DFT results

DD-PBE0 predicts that orthorhombic Ba2SiO4 [Pnma] has a calculated widest band gap in the vicinity of the Fermi level of 7.458 eV and a calculated HOMO-LUMO gap of 7.458 eV.

DFT-HSE06 predicts that a neutral K vacancy defect in tetragonal K2MnI5 (potassium manganese iodide) [I4mm] (32-site supercell) has a calculated widest band gap in the vicinity of the Fermi level of 2.137 eV, a net μ_spin per cell of 15 μB and a max. atomic spin moment m_s of 4.274 μB.

TASK gives zircon-type ScVO4 [I41/amd] a calculated widest band gap in the vicinity of the Fermi level of 3.553 eV and a calculated HOMO-LUMO gap of 3.553 eV. Experiment gives it an optical gap of 3.49 eV (77 K, lowest band of the luminescence excitation spectrum).

HSEsol predicts that a Te dopant on a Br site (next to 5 Cs and 1 Rb) in orthorhombic Cs3RbBr4 (cesium rubidium bromide) [Cmmm] (1/16 substitution) has a calculated widest band gap in the vicinity of the Fermi level of 2.518 eV, a calculated HOMO-LUMO gap of 1.241 eV, a net μ_spin per cell of 1 μB and a max. atomic spin moment m_s of 0.790 μB.

DFT-HSE06 gives an In dopant on a Ga site (site 2 of 2) in triclinic MnGa2S2Se2 [P1] (1/10 substitution) a calculated widest band gap in the vicinity of the Fermi level of 2.715 eV, a calculated HOMO-LUMO gap of 2.715 eV, a net μ_spin per cell of 25 μB and a max. atomic spin moment m_s of 4.499 μB.

DFT-r2SCAN predicts that the neutral O self-interstitial in rhombohedral KTe3O6F [R-3] (44-site supercell) has a calculated widest band gap in the vicinity of the Fermi level of 3.002 eV and a calculated HOMO-LUMO gap of 3.002 eV.

DFT-r2SCAN predicts that the neutral Ni self-interstitial in tetragonal Fr2KNiF6 (francium potassium nickel fluoride) [I4/mmm] (30-site supercell) (remark: doubtful: the moment doesn't fit the electron count, so bands are partly filled on this k-mesh) has a calculated widest band gap in the vicinity of the Fermi level of 1.454 eV and a calculated HOMO-LUMO gap of 0.000 eV.

r2SCAN+D3(BJ)-ATM predicts that a neutral Se vacancy defect (site 6 of 7) in rhombohedral CdZn6Se7 (cadmium zinc selenide) [R3m] (42-site supercell) has a calculated widest band gap in the vicinity of the Fermi level of 1.597 eV and a calculated HOMO-LUMO gap of 1.597 eV.

DFT-r2SCAN predicts that rhombohedral MgZn6Te7 (magnesium zinc telluride) [R3m] has a calculated widest band gap in the vicinity of the Fermi level of 1.809 eV and a calculated HOMO-LUMO gap of 1.809 eV.

r2SCAN+D3(BJ)-ATM gives tetragonal ZrSnSe4 (zirconium tin selenide) [I-4] a calculated widest band gap in the vicinity of the Fermi level of 1.191 eV and a calculated HOMO-LUMO gap of 1.191 eV.

DFT-HSE06 predicts that a neutral Si interstitial in V2SiN2S2 [P-6m2] (28-atom cell) (remark: doubtful) has a calculated widest band gap in the vicinity of the Fermi level of 0.229 eV and a calculated HOMO-LUMO gap of 0.229 eV.

TASK gives a Pb dopant on a Sb site in trigonal CsCaSbCl6 [P312] (25% Pb doping) a calculated widest band gap in the vicinity of the Fermi level of 4.320 eV and a calculated HOMO-LUMO gap of 0.337 eV.

DFT-HSE06 predicts that Hg3ZnSe4 [I-42m] has a calculated widest band gap in the vicinity of the Fermi level of 0.381 eV and a calculated HOMO-LUMO gap of 0.381 eV.

GW (G₀W₀@r2SCAN) gives monoclinic InGa3As2Sb2 [C2] a calculated widest band gap in the vicinity of the Fermi level of 0.750 eV and a calculated HOMO-LUMO gap of 0.750 eV.

LC-ωPBE+SOC predicts that a neutral As-on-Ga antisite (next to 3 As and 1 Sb) in triclinic InGaAsSb [P1] (32-site supercell) (remark: doubtful: the result may have an error that comes from the set-up or the analysis) has a calculated widest band gap in the vicinity of the Fermi level of 3.616 eV and a calculated HOMO-LUMO gap of 3.616 eV.

DFT-PBEsol predicts that a N dopant on an O site (site 1 of 2) in rhombohedral La3YO6 (lanthanum yttrium oxide) [R-3] (1/24 substitution) (remark: doubtful) has a calculated widest band gap in the vicinity of the Fermi level of 2.676 eV.

DFT-r2SCAN gives a Se dopant on a Zn site in ZnAl2O4 spinel [Fd-3m] (25% Se doping) a calculated widest band gap in the vicinity of the Fermi level of 2.241 eV and a calculated HOMO-LUMO gap of 2.241 eV.

DFT-HSE06 gives a neutral Ca vacancy defect in rhombohedral CaIn2TiO6 (calcium indium titanium oxide) [R3] (40-site supercell) a calculated widest band gap in the vicinity of the Fermi level of 2.836 eV, a calculated HOMO-LUMO gap of 0.571 eV, a net μ_spin per cell of 2 μB and a max. atomic spin moment m_s of 0.396 μB.

DFT-PBEsol predicts that rhombohedral La3SO3 [R-3] has a calculated widest band gap in the vicinity of the Fermi level of 2.579 eV and a calculated HOMO-LUMO gap of 0.156 eV.

PBE0 predicts that a neutral O vacancy defect (next to 4 Cd and 2 Zn) in tetragonal Mg2CdZnO4 (magnesium cadmium zinc oxide) [P4/mmm] (32-site supercell) has a calculated widest band gap in the vicinity of the Fermi level of 1.892 eV and a calculated HOMO-LUMO gap of 1.892 eV.

DFT (LDA) gives trigonal Ge2As2Te5 [P-3m1] a calculated widest band gap in the vicinity of the Fermi level of 0.292 eV and a calculated HOMO-LUMO gap of 0.292 eV.

DFT-r2SCAN gives tetragonal Ag2CuAsS4 [I-4] a calculated widest band gap in the vicinity of the Fermi level of 0.596 eV and a calculated HOMO-LUMO gap of 0.596 eV.

optPBE-vdW predicts that Sn substituting for Ti (site 2 of 2) in La4Ti3O12 [R-3] (1 in 6) has a calculated widest band gap in the vicinity of the Fermi level of 3.133 eV and a calculated HOMO-LUMO gap of 3.133 eV. When undoped La4Ti3O12 (R-3) is measured, the band gap is 3.95 eV (powder, diffuse reflectance onset).

HISS gives a Mg dopant on a Li site in cubic LiTiIrSi (lithium titanium iridium silicide) [F-43m] (1/16 substitution) a calculated widest band gap in the vicinity of the Fermi level of 2.136 eV and a calculated HOMO-LUMO gap of 0.000 eV.